GGA-PBE run on Ag2CO3 [P63/mmc] finished: E_f = -0.65 eV/atom; vs experiment: Ag2CO3 (P21/m): formation enthalpy -506.14 kJ/mol, or -0.8743 eV/atom (298 K)
RPBE run on CoHfNiSi2 [I-4m2], (100) face, 7.4-Å-thick slab (remark: doubtful: it includes the strain energy of another functional's geometry) finished: surface formation energy = 2.32 J m-2
GLLB-SC run on 4H-S2Sn [P63mc], ultrathin sheet, 4-layer slab finished: calculated minimum direct band gap = 2.642 eV; vs experiment: bulk S2Sn (P-3m1): smallest direct gap 2.88 eV (optical measurement)
GGA-PBEsol run on GeN4Si2 [R3m], O dopant on a N site (ON) (site 1 of 4), 1-in-16 replacement finished: lattice parameter along the a axis = 5.594 Å, c = 13.84 Å, ⟨d⟩ from the doped site to its 4 NNs = 2.003 Å, per-atom volume change ΔV/V0 = 1.089 %